Calculated properties

According to HSE06@PBE, Hg2GeSe4 (I-4) (biaxially strained by +0.5% in the (100) plane) has a computed band-gap energy of 1.2 eV. Measurements on unstrained Hg2GeSe4 (I-4) find an optical gap of 1.17 eV (at an unstated temperature, by diffuse reflectance). At the PET-OMAD-S (machine-learned potential) level, SnMgLi (P63/mmc) shows a formation enthalpy of -0.3 eV per atom. At the GGA-PBE level, SnHf4GeSi2O16 (P-4m2) (biaxially strained by +0.75% in the (001) plane) shows a strain energy of 1.210 meV per atom and an avg. in-plane stress (+ = tension) of 2.455 GPa. At the PET-MAD-S 1.6 (machine-learned potential) level, β-tin(IV) nitride (biaxially strained by +2% in the (0001) plane) shows a strain energy of 9.103 meV per atom and an avg. in-plane stress (+ = tension) of 4.333 GPa. At the PET-OMat-S (machine-learned potential) level, SnPb2S2Te (Immm) (remark: without LO-TO splitting) shows a highest-frequency Γ mode without LO–TO splitting of 177 cm^-1. At the r2SCAN+D3(BJ)-ATM+SOC level, AlIn2PAs2 (Imm2) shows a computed lowest direct band-gap energy E_dir of 0.770 eV. At the GGA-PBE level, TaTiScO6 (P42nm) (in the unit cell of AlTiTaO6) shows a wavenumber of the lowest-lying optical phonon at the Brillouin zone centre (negative if imaginary) of -47.01 cm^-1, an average ε∞ of 6.040, a direction-averaged n(0) of 2.458 and a birefringence n∥ − n⊥ relative to the optic axis of 0.112. According to rSCAN, Mn (Fm-3m) (at 6 GPa) (remark: doubtful) has a computed band-gap energy of 0.0 eV. In the lab, Mn (phase not stated) at ambient pressure shows a band gap of 0 eV (a metal, no gap).